First-principles data

At the LDA level, BaSrO2 [R-3m] shows a calculated lowest direct bandgap of 2.294 eV.
According to PBE, ordered In0.5Al0.5Sb [P-4m2, no. 115] (under 4 GPa) has a lowest optical phonon frequency at Γ (imaginary shown as negative) of 49.66 cm⁻¹.
According to PET-MAD-S 1.6 (machine-learned potential), Cd2SeTe [R-3m] has a formation energy per atom of -0.5 eV/atom.
At the PBE+D3(BJ) level, 4H-tin(IV) sulfide shows a lattice constant a of 3.668 angstrom, a length of lattice vector c of 11.66 angstrom, a crystallographic density Dx of 4.470 g/cm^3, an average nearest-neighbor distance of 2.583 angstrom, a distance from sulfur to the closest atom in its first coordination shell of 2.582 angstrom and a distance from S to its farthest first-shell neighbor of 2.584 angstrom. In experiments on it, a = 3.65, c = 11.8 Å (berndtite-4H). In experiments on SnS2 (berndtite, P-3m1), the density is 4.5 g/cm³ (synthetic).
According to RPBE, B2 ScCd [Pm-3m] has a density of states N(E) averaged over approximately EF ± 0.2 eV of 1.079 states/eV per atom, an average electron speed at the Fermi level of 3.352 10⁵ m/s, an arithmetic mean of the Voigt and Reuss shear moduli of 33.93 GPa, an aggregate Young's modulus Y (VRH) of 86.55 GPa, a single-crystal elastic constant C11 of 85.10 GPa and a single-crystal elastic constant C12 of 53.75 GPa.
According to r²SCAN, TiSiO4 (titanium orthosilicate) [Pmma, no. 51] (remark: doubtful) has an electron band mass of 1.39 m_e.
According to PBEsol, a sheet of Mg2Cd2I5Cl3 has a lattice constant a of 7.934 angstrom, a lattice parameter b of 13.97 angstrom, an average nearest-neighbor distance of 2.732 angstrom, a vertical distance between the top and bottom atoms of 3.560 angstrom, a distance from cadmium to the closest atom in its first coordination shell of 2.754 angstrom and a distance from Cd to its farthest first-shell neighbor of 2.917 angstrom.
At the SevenNet-l3i5 (machine-learned potential) level, ReMoC2S2 [P2/m, no. 10] (remark: without LO-TO splitting) shows a maximum zone-center phonon frequency (no LO-TO splitting) of 859 cm⁻¹.
At the CHGNet 0.3.0+D3(BJ) (machine-learned potential) level, rhombohedral AlBiO3 ((0001) plane strained biaxially by -1%) shows an energy relative to the unstrained structure of 1.697 meV atom⁻¹ and an average in-plane normal stress (+ tensile, − compressive) of -2.033 GPa.
At the PBEsol level, Th2Cu [I4/mcm] (remark: doubtful) shows a density of states N(E) averaged over approximately EF ± 0.2 eV of 1.112 states/eV per atom.
According to PET-OMAD-S (machine-learned potential), MoNb2ZrN4 [P-3m1, no. 164] has a formation energy per atom of -1.1 eV/atom.
At the LDA level, Pt2Co2SiGe3 [Pm] (remark: doubtful) shows a density of states N(E) averaged over approximately EF ± 0.2 eV of 0.247 states/eV per atom.
According to PBE, anatase-type SnO2 [I41/amd] (remark: doubtful) has a harmonic mean of the directional hole effective masses of 3.995 m_e.
According to HSE06@PBE, TlGaTe2 (thallium gallium telluride) [I4/mcm, no. 140] has a calculated band gap Eg of 0.5 eV. Experimentally, TlGaTe2 (I4/mcm) has a band gap of 0.84 eV (thermal gap from electrical transport).
At the r²SCAN level, a nanosheet of Ga3Se2S shows a calculated band gap Eg of 2.4 eV.
At the r²SCAN level, ordered Sn0.5Ge0.5Pb3 [P-42m, no. 111] ((001) plane strained biaxially by +1.5%) shows a strain component in the direction normal to (001) of -1.945 %.
According to r²SCAN, InGdN2 [R-3m, no. 166] has a net spin moment of 1.7 μB/atom.
According to PET-OMat-S (machine-learned potential), HgInGaS4 [Aem2] has a volume of 25 Å³ per atom.
According to HSE06@PBE, ordered Sn0.1Si0.4Ge0.5 [I-4, no. 82] (-1.6% strain applied along the [001] axis) has a calculated lowest direct bandgap of 1.840 eV.
At the PBE level, cubic strontium nickel molybdate (under 4.5 GPa) shows a calculated band gap Eg of 0.8 eV. As measured, Sr2NiMoO6 (I4/m) has a band gap of 2.1 eV (nanostructure, optical absorption).
According to PET-OMat-S (machine-learned potential), HgNa2O2 [I4/mmm, no. 139] (strained +2.4% in shear between [100] and [001]) has an energy relative to the unstrained structure of 0.404 meV atom⁻¹ and a τ_shear of 0.337 GPa.
At the SevenNet-l3i5 (machine-learned potential) level, ZrHfO4 [P4/mmm] shows a formation energy per atom of -3.4 eV/atom.
According to r²SCAN, MnTlCs2F6 [R-3m, no. 166] has a maximum local spin moment of 4.490 μB.
According to MACE-MPA-0 (machine-learned potential), Ni5PtFeMn [Immm, no. 71] has a polycrystalline transverse sound velocity of 3.073 km s⁻¹ and a Debye temperature from elastic wave velocities of 446.0 K.
According to PBEsol, B1 zirconium mononitride (-0.8% strain applied along the [110] axis) (remark: without LO-TO splitting) has a maximum zone-center phonon frequency (no LO-TO splitting) of 507 cm⁻¹.
At the PBE level, Zn2CdMg3Te6 [Pm, no. 6] shows a volume of 33 Å³ per atom.
At the optB88-vdW level, In4NPAs2 [P-42m, no. 111] (remark: doubtful: it includes the strain energy of another functional's geometry) shows a formation energy per atom of 0.0 eV/atom.
At the PBEsol level, BaTiO3 (barium titanium oxide) [Pm-3m, no. 221] (in the SrTiO3 lattice) (remark: without LO-TO splitting) shows a maximum zone-center phonon frequency (no LO-TO splitting) of 514 cm⁻¹. When unstrained BaTiO3 (P4mm) is measured, the highest zone-centre phonon is 519 cm⁻¹ (polycrystal, Raman).
According to r²SCAN, RuCoPtSi6 [P3m1] (on the lattice of RuCoNiSi6) has a density of states N(E) averaged over approximately EF ± 0.2 eV of 0.311 states/eV per atom.
According to PET-MAD-S 1.6+D3(BJ) (machine-learned potential), rhombohedral LaGaO3 ((0001) plane strained biaxially by +2.4%) (remark: without LO-TO splitting) has a maximum zone-center phonon frequency (no LO-TO splitting) of 669 cm⁻¹.
According to PBEsol, NbTaO5 [P2/m, no. 10] has a volume of 17 Å³ per atom.
According to PET-OMat-S (machine-learned potential), CdHgSeTe [Amm2, no. 38] has an arithmetic mean of the Voigt and Reuss shear moduli of 14.54 GPa, an aggregate Young's modulus Y (VRH) of 38.93 GPa, a Poisson's ratio from the Hill-averaged bulk and shear moduli of 0.339, a polycrystalline longitudinal elastic wave velocity vl of 2.828 km s⁻¹, a polycrystalline transverse sound velocity of 1.396 km s⁻¹ and a Debye temperature from elastic wave velocities of 152.0 K.